{"compound": "Sb4SiS7", "space_group": "P-3m1", "method": "HSE06+D3", "computed direct band gap [eV]": 0.49, "ρ_calc [g/cm³]": 4.67, "formation energy with respect to competing phases [meV/atom]": 232}
{"compound": "orthorhombic Ba1 Nb2 O6", "space_group": "Pbam", "method": "HSE", "computed direct band gap [eV]": 4.63, "experiment": "Ba1 Nb2 O6 (C2221): band gap 3.77 eV (powder, diffuse reflectance)"}